Simulation summary

compound  symmetry  system  theory  remark  result  expt.
Zn2Cd3SSe4  Imm2, #44  -  Stillinger-Weber (force field)  -  average volume per atom 25 Å³ per atom  -
FeCo4Mn  P6/mmm, #191  uniaxial [0001] strain of -1.2%  r2SCAN meta-GGA  doubtful  net magnetic moment μ 1.0 μ_B/atom  -
WPd3  I4/mmm, #139  at 10 GPa  LDA (VWN)  -  N(E) within ~0.2 eV of E_F 0.640 states/eV per atom; mean magnitude of the group velocity on the Fermi surface 4.025 10⁵ m/s  -
Ti4AuC2Sb  P-6m2, #187  -  LAK  doubtful: it includes the strain energy of another functional's geometry  ΔH_f -0.7 eV atom⁻¹  -
FrAgCu2TeSe  Cm, #8  m/n superlattice, m = 1, n = 1  r2SCAN+D3(BJ)-ATM  -  ΔH_f -0.4 eV atom⁻¹  -
La2Cu3Ge  Pmm2  -  r2SCAN+SOC  -  average volume per atom 22 Å³ per atom  -
CaPdGa2Si  Imm2, #44  -  GGA-PBEsol  without LO-TO splitting  maximum zone-center phonon frequency (no LO-TO splitting) 357 cm⁻¹  -
full-Heusler Co2FeAl  -  uniaxial ε_[001] = -3.6%, ε_⊥ = 0  SevenNet-l3i5 (machine-learned potential)  without LO-TO splitting  maximum zone-center phonon frequency (no LO-TO splitting) 301 cm⁻¹  -
ZrMo3S6Te2  P3m1, #156  -  rVV10  -  ΔH_f -0.8 eV atom⁻¹  -
Mg3Zn3S4Te2  P3m1, #156  -  r2SCAN meta-GGA  without LO-TO splitting  maximum zone-center phonon frequency (no LO-TO splitting) 403 cm⁻¹  -
Ni2SiO4  Fd-3m  -0.8% biaxial strain in the (110) plane  optB88-vdW  -  net magnetic moment μ 0.6 μ_B/atom  -
Zr2W3N5  P-6m2, #187  using the Ti2W3N5 cell parameters  optB88-vdW  -  N(E) within ~0.2 eV of E_F 0.282 states/eV per atom  -
TiPtNiZn  I-4m2, #119  uniaxial [100] strain of -2.25%  GGA-PBEsol  without LO-TO splitting  maximum zone-center phonon frequency (no LO-TO splitting) 284 cm⁻¹  -
Al3PAs2  P3m1, #156  -  GGA-PBEsol  -  ΔH_f -0.5 eV atom⁻¹  -
MgZnS2  P3m1, #156  uniaxial [1-100] strain of +2%  GGA-PBEsol  -  E(ε) − E(0) 1.764 meV/atom; uniaxial stress (tension positive) 1.371 GPa  -
alpha-cristobalite silicon dioxide  P41212, #92  uniaxial ε_[001] = +3%, ε_⊥ = 0  HSE06+BSE  -  ground-state direct-exciton binding energy 1.287 eV; n_BSE(589 nm) 1.516  unstrained SiO2 (low-cristobalite, P41212): refractive index 1.487 (at 589 nm, 298 K, synthetic, mean index, white light, immersion); unstrained SiO2 (α-quartz, P3121): exciton binding energy 0.6 eV (single crystal, approximate, absorption edge minus first exciton peak)
Pd3TeS3Se2  P3m1  on the lattice of Pt3TeS3Se2  rVV10  -  theoretical bandgap energy 0.0 eV  -
HfTa2AlC4  Pmmm, #47  -  r2SCAN-L  -  N(E) within ~0.2 eV of E_F 0.198 states/eV per atom  -
Ba2Mg2Sb2O  P63/mmc, #194  -  PET-OMat-S (machine-learned potential)  -  B_0 39 GPa  -
Bi2O2Te (bismuth oxytelluride)  I4/mmm, #139  -  DFT-LDA  -  N(E) within ~0.2 eV of E_F 0.057 states/eV per atom  -
cubic distrontium silicide  Fm-3m, #225  -  PET-OMAD-S (machine-learned potential)  -  ΔH_f -0.4 eV atom⁻¹  Sr2Si (Pnma): formation enthalpy -119.1 kJ/mol (powder, 298 K, Knudsen effusion mass spectrometry and weight loss)
AlB2-type titanium diboride  -  -  PET-OMAD-S (machine-learned potential)  -  C44 238.8 GPa; maximum zone-centre phonon frequency ω_max of the modelled cell 886.1 cm⁻¹; Voigt-Reuss-Hill Poisson ratio ν_VRH 0.118; isotropic aggregate V_P 11.17 km/s; S-wave velocity of the polycrystalline material 7.353 km/s; Debye temperature from elastic wave velocities 1180 K  C44 260 GPa (single crystal, dynamic resonance), Poisson's ratio 0.11 (polycrystal), longitudinal speed of sound 11.3 km/s (ceramic, elastic shock wave velocity), transverse speed of sound 7300 m/s (ceramic, about 1% porous, ultrasonic), Debye temperature 842 K
B3NP2  Imm2  +2.4% uniaxial strain along [001]  GGA-PBEsol  -  theoretical bandgap energy 0.6 eV  -
LaSc2N  R-3m, #166  -  GGA-PBEsol  -  ΔH_f -0.9 eV atom⁻¹  -